First-principles data

Within AM05, Ti6Ge2Pt in P-62m (on the lattice of Ti6Ge2Si) is found to have a density of states within about 0.2 eV of the Fermi level of 1.300 states/eV per atom.

monoclinic Ga<sub>5</sub>AlN<sub>2</sub>As<sub>4</sub> in Cm (+1.5% axial strain in the [001] direction) was studied in PBEsol, where its density of states within about 0.4 eV of the Fermi level equals 0.044 states/eV per atom, its energy relative to the unstrained cell equals 1.556 meV/atom and its uniaxial stress, positive in tension equals 1.953 GPa.

Within PET-MAD-S 1.6 (machine-learned potential), trigonal GaAlB<sub>2</sub>P<sub>4</sub> in P3m1 is found to have a volume of 16 Å³ per atom.

trigonal Mg<sub>2</sub>SnS<sub>2</sub>Te in P3m1 was studied in PET-MAD-S 1.6 (machine-learned potential), where its shear modulus (Hill average) equals 26.60 GPa, its Young's modulus (Hill average) equals 68.59 GPa, its elastic constant C11 equals 90.16 GPa, its elastic constant C12 equals 38.76 GPa, its elastic constant C13 equals 33.35 GPa and its elastic constant C33 equals 96.64 GPa.

Within CHGNet 0.3.0 (machine-learned potential), orthorhombic IrCr<sub>2</sub>SbO<sub>8</sub> in Cmmm (-0.75% axial strain in the [001] direction) is found to have a volume of 11 Å³ per atom.

tetragonal NiCu<sub>4</sub> in P4<sub>2</sub>/m (under an applied pressure of 4 GPa) was studied in MS1, where its density of states within about 0.4 eV of the Fermi level equals 0.498 states/eV per atom.

Within TM, orthorhombic ordered Ta<sub>1.5</sub>Nb<sub>1.5</sub>Pt in Pmm2 is found to have a volume of 17 Å³ per atom.

Within r2SCAN, tetragonal Fe<sub>2</sub>CoGe in P4/mmm (remark: doubtful) is found to have a bulk modulus of 143 GPa.

Pb2SnTi3O9 in P4/mmm (at 6 GPa) was studied in r2SCAN, where its volume equals 12 Å³ per atom.

In the lab, P (Cmce) shows a volume of 19.03 Å³/atom (293 K, diffraction). Within LDA, rhombohedral P in R-3m is found to have a volume of 22 Å³ per atom.

Within HISS, monoclinic Sr<sub>2</sub>CdPBi in P2<sub>1</sub>/m (using the Sr<sub>2</sub>ZnPBi cell parameters) is found to have a calculated smallest direct gap of 0.922 eV.

orthorhombic Ir<sub>2</sub>Ni<sub>12</sub>CuAg in Cmmm was studied in r2SCAN, where its formation energy equals 0.1 eV per atom.

cubic YbPd<sub>2</sub> in Fd-3m was studied in PET-OMat-S (machine-learned potential) (remark: without LO-TO splitting), where its highest zone-center phonon frequency equals 268 cm⁻¹.

tetragonal MgCu<sub>2</sub>TiSe<sub>4</sub> in I-4 was studied in r2SCAN, where its formation energy equals -0.9 eV per atom.

trigonal MgCd<sub>2</sub>HgS<sub>4</sub> in P3m1 (using the MgCd<sub>2</sub>HgSe<sub>4</sub> cell parameters) was studied in PBEsol, where its shear modulus (Hill average) equals 19.13 GPa, its Young's modulus (Hill average) equals 47.51 GPa, its elastic constant C11 equals 58.36 GPa, its elastic constant C12 equals 20.09 GPa and its elastic constant C13 equals 14.20 GPa.

monoclinic Zn<sub>2</sub>Zr<sub>3</sub>O<sub>8</sub> in C2/m was studied in r2SCAN, where its mean distance from the Zn site to its 6 nearest neighbours equals 2.290 Å.

Within PET-OMat-S (machine-learned potential), monoclinic Ru<sub>2</sub>Co<sub>3</sub>Ni in Pm (under an applied pressure of 4.5 GPa) is found to have a volume of 12 Å³ per atom.

Within r2SCAN, NbAg2 in P6/mmm (on the lattice of NbCu2) is found to have a mean distance to the nearest neighbour of 2.501 Å and a mean distance from the Ag site to its 11 nearest neighbours of 2.656 Å.

Within DD-RSH-CAM, triclinic C<sub>4</sub>H<sub>20</sub>Cl<sub>6</sub>Ir<sub>2</sub>O<sub>6</sub> in P-1 is found to have a calculated smallest direct gap of 6.287 eV.

D019 Ti<sub>3</sub>Sn ((0001) in-plane biaxial strain of +2%) was studied in PBEsol, where its calculated band gap equals 0.0 eV.

orthorhombic FePd<sub>4</sub>Au in Pmmm (parallel spin configuration) was studied in HSE06, where its net magnetic moment equals 0.7 μB per atom.

monoclinic Rb<sub>2</sub>PbGe<sub>2</sub>Te<sub>4</sub> in C2/m was studied in r2SCAN, where its mean electron effective mass equals 0.24 electron masses.

tetragonal MnCo<sub>2</sub>InN in P4/mmm (-0.8% axial strain in the [001] direction) was studied in HSE06, where its net magnetic moment equals 1.2 μB per atom.

Within BEEF-vdW, monoclinic Au<sub>5</sub>Ge in C2/m is found to have a density of states within about 0.2 eV of the Fermi level of 0.265 states/eV per atom.

Within SevenNet-l3i5 (machine-learned potential), rhombohedral SrLa<sub>2</sub>RuO<sub>6</sub> in R-3 (remark: without LO-TO splitting) is found to have a highest zone-center phonon frequency of 588 cm⁻¹.

Within HSE06, monoclinic Ni<sub>4</sub>AgPdSn<sub>8</sub> in C2/m ((001) in-plane biaxial strain of -1%) is found to have a volume of 19 Å³ per atom.

Within PBEsol, trigonal Nb<sub>10</sub>Pb<sub>7</sub> in P-31m is found to have an elastic constant C33 of 133.5 GPa, an elastic constant C44 of 57.13 GPa, a Poisson's ratio (Hill average) of 0.326, a longitudinal speed of sound in a polycrystal of 3.965 km/s, a transverse speed of sound in a polycrystal of 2.015 km/s and an elastic Debye temperature of 245.2 K.

Within HSEsol, KMg4As3 in R-3m is found to have a calculated band gap of 1.5 eV.

In experiments on CoNi (alloy, Fm-3m), the saturation moment per atom is 1.235 μB (magnetic induction). tetragonal CoNi in P4/nmm was studied in LDA, where its net magnetic moment equals 1.1 μB per atom.

Au2CoSn in F-43m was studied in HSE06, where its density of states within about 0.2 eV of the Fermi level equals 0.187 states/eV per atom, its spin polarisation near the Fermi level equals -3.12 % and its largest spin moment on one atom equals 2.026 μB.

hexagonal GeSb4Te7 in P-3m1 was studied in r²SCAN+rVV10, where its calculated smallest direct gap equals 0.353 eV.

Within HSE06, CsSbF4 in C2 is found to have a calculated smallest direct gap of 5.678 eV.